Computed values

* C15 ZrMo2 (space group Fd-3m): DFT-r2SCAN bulk modulus B_0 196 GPa; vs measured: bulk modulus 200.4 GPa (C15, sample with 5% Mo second phase, 0.7% porosity, ultrasonic velocities)
* diamond-cubic Ge (space group Fd-3m): revTPSS bulk modulus B_0 68 GPa; vs measured: bulk modulus 77 GPa (diamond cubic)